Simulation summary

- Si3Sn (R3m), (11-20) slab, 6.1 Å film, hydrogen-capped: DFT-PBEsol computed min. direct gap 1.413 eV
- GeSi3 (R3m), (11-20) slab, 3.9 Å film, hydrogen-capped: MS2 computed min. direct gap 2.627 eV
- corundum-type diindium trioxide, (0001) slab, 7.3 Å film: HSE06@PBE computed min. direct gap 2.992 eV [expt.: bulk In2O3 (cubic, Ia-3): band gap 2.8 eV (direct)]
- GeP2Si (Cm), two-dimensional structure, 2 layers: PBE+D3(BJ) computed min. direct gap 0.725 eV
- S3SeSn2 (Pmc21), two-dimensional structure, 1 layer: HSE06@PBE computed min. direct gap 1.855 eV
- S8SiSn3 (C2/m), two-dimensional structure, 1 layer: HSE06@PBE computed min. direct gap 2.051 eV
- Mg3SSeTe (Imm2), (100) surface, 6.4 Å film: DFT-PBEsol computed min. direct gap 2.099 eV
- AlB2GaN4 (Cm), (010) slab, 5.7 Å film: PBE0@PBE computed min. direct gap 4.474 eV
- SSb2Te2 (R3m), two-dimensional structure, 1 layer: DFT-HSE06 computed min. direct gap 1.195 eV
- cadmium monosulfide, thin (11-20)-oriented layer, about 8 Å thick, with Te for the outermost S: HSE03 computed min. direct gap 2.577 eV
- C2SiTi (P63mc), (11-20) slab, 4.8 Å film: DFT-PBEsol computed min. direct gap 0.163 eV
- Al2GaLi3O6 (C2/m): DFT-PBE computed min. direct gap 5.476 eV
- InGaAl2N4 (P3m1), (11-20) surface, 4.8 Å film: DFT-PBE computed min. direct gap 1.116 eV
- HInO2 (Pmn21), (100) slab, 10.0 Å film: DFT-PBEsol computed min. direct gap 1.697 eV [expt.: HInO2 (Pmn21): optical gap 3.7 eV (at an unstated temperature, by diffuse reflectance, on a powder)]
- CdMgS4Zn2 (R3m), (11-20) slab, 9.8 Å film: DFT-HSE06 computed min. direct gap 3.435 eV
- aluminium nitride, (11-20) slab, 6.2 Å film: HSE06@PBE computed min. direct gap 4.088 eV [expt.: bulk AlN (P63mc): band gap 6.19 eV (7 K)]